{"formula": "ordered CaCl1.5Br0.5", "sg": "P3m1", "xc": "PBE+D3(BJ)", "static dielectric constant": 5.4}
{"formula": "B1 AgCl", "xc": "DFT (PBE)", "static dielectric constant": 15.2, "expt.": "static permittivity = 12.3 (cerargyrite)"}
{"formula": "rock-salt BrNa", "sg": "Fm-3m", "case": "+3% [001] uniaxial strain, lateral dimensions fixed", "xc": "PBEsol+D3(BJ)", "static dielectric constant": 6.3, "expt.": "unstrained BrNa (Fm-3m): static permittivity = 5.99 (bulk)"}
{"formula": "IrSbS", "sg": "Pca21", "xc": "DFT (PBEsol)", "static dielectric constant": 21.4}
{"formula": "CdLiO4P", "sg": "I-4", "case": "(110) biaxial strain, ε = -1.6%", "xc": "DFT (PBE)", "static dielectric constant": 6.4}
{"formula": "Ag3Cl4Li", "sg": "P-43m", "xc": "DFT (PBE)", "static dielectric constant": 6.8}
{"formula": "C", "sg": "Fd-3m", "case": "under uniaxial strain of -1.5% in the [110] direction", "xc": "r2SCAN+D3(BJ)", "static dielectric constant": 5.8, "expt.": "unstrained C (cubic, Fd-3m): static permittivity = 5.7"}
{"formula": "ordered Zr0.75Hf0.25O2", "sg": "P-43m", "xc": "DFT (PBEsol)", "static dielectric constant": 38.4}
{"formula": "anatase-type O2Zr", "sg": "I41/amd", "case": "in the unit cell of SnO2", "xc": "DFT (PBEsol)", "static dielectric constant": 15.4, "expt.": "O2Zr (phase not stated): static permittivity = 25 (gate dielectric)"}
{"formula": "wurtzite BeS", "sg": "P63mc", "case": "at p = 10 GPa", "xc": "DFT (PBEsol)", "static dielectric constant": 6.9}
{"formula": "γ-N4Si3", "sg": "Fd-3m", "case": "(001) biaxial strain, ε = -0.5%", "xc": "DFT (PBE)", "static dielectric constant": 12.6, "expt.": "unstrained N4Si3 (amorphous): static permittivity = 7.5"}
{"formula": "CsCl-type CsI", "xc": "DFT (PBEsol)", "static dielectric constant": 7.7, "expt.": "static permittivity = 6.49 (temperature doubtful, printed as about 20 K)"}
{"formula": "2H-Se2W", "case": "(0001) biaxial strain, ε = +1.2%", "xc": "PBE+D3(BJ)", "static dielectric constant": 13.4, "expt.": "unstrained Se2W (P63/mmc): static permittivity = 16 (in the basal plane)"}
{"formula": "ordered Zr0.5Ti0.5Cl4", "sg": "P2", "xc": "PBE+D3(BJ)", "static dielectric constant": 6.6}
{"formula": "WS2", "sg": "P63/mmc", "case": "+3% uniaxial strain along [11-20]", "xc": "PBE+D3(BJ)", "static dielectric constant": 11.9}
{"formula": "GaN", "sg": "P63/mmc", "xc": "DFT (PBE)", "remark": "doubtful", "static dielectric constant": 78.6, "expt.": "GaN (P63mc): static permittivity = 9 (300 K)"}
{"formula": "Cd2S3Zn", "sg": "Imm2", "xc": "DFT (PBE)", "remark": "doubtful", "static dielectric constant": 10.1}
{"formula": "GaAl3N4", "sg": "P-43m", "xc": "DFT (PBEsol)", "static dielectric constant": 8.9}
{"formula": "rhombohedral BaTiO3", "sg": "R3m", "case": "+1% biaxial strain in the (0001) plane", "xc": "DFT (PBE)", "static dielectric constant": 29.8, "expt.": "unstrained BaTiO3 (trigonal perovskite, R3m): static permittivity = 500 (173 to 203 K, approximate, below 100 MHz)"}
{"formula": "ordered In0.5Sc0.5N", "sg": "P3m1", "xc": "DFT-LDA", "static dielectric constant": 12.7}
{"formula": "K2GeF6", "sg": "P-3m1", "case": "+1% uniaxial strain along [0001], other dimensions held", "xc": "DFT (PBEsol)", "static dielectric constant": 8.0}
{"formula": "antifluorite Na2Se", "xc": "DFT (PBE)", "static dielectric constant": 7.3}
{"formula": "InN3Sc2", "sg": "Immm", "xc": "DFT (PBE)", "static dielectric constant": 50.1}
{"formula": "ZrHf3O8", "sg": "P2/m", "xc": "DFT-LDA", "static dielectric constant": 26.6}
{"formula": "S3Sb2", "sg": "C2/m", "xc": "PBE+D3(BJ)", "remark": "doubtful", "static dielectric constant": 46.3, "expt.": "S3Sb2 (Pnma): static permittivity = 180 (along c)"}
{"formula": "SrTiO3", "sg": "R3m", "xc": "DFT (PBEsol)", "static dielectric constant": 405.0, "expt.": "SrTiO3 (Pm-3m): static permittivity = 310 (293 K)"}
{"formula": "ordered InSe0.5S0.5", "sg": "Pm", "case": "under uniaxial strain of -2% in the [100] direction", "xc": "PBE+D3(BJ)", "remark": "doubtful", "static dielectric constant": 10.4}
{"formula": "zinc-blende MgSe", "sg": "F-43m", "xc": "DFT (PBEsol)", "static dielectric constant": 7.2}
{"formula": "O6Pb2SnTi", "sg": "P4mm", "xc": "DFT (PBE)", "static dielectric constant": 57.8, "expt.": "O6Pb2SnTi (alloy, P4mm): static permittivity = 941 (298 K, capacitance bridge)"}
{"formula": "N8PbSi5", "sg": "R-3m", "case": "(0001) biaxial strain, ε = +3%", "xc": "DFT (r2SCAN)", "static dielectric constant": 17.1}
{"formula": "HfO8Sn3", "sg": "C222", "xc": "DFT (PBEsol)", "static dielectric constant": 9.9}
{"formula": "CdZn2S2Se", "sg": "I-4m2", "case": "+1% uniaxial strain along [100]", "xc": "DFT (PBEsol)", "remark": "doubtful", "static dielectric constant": 10.0}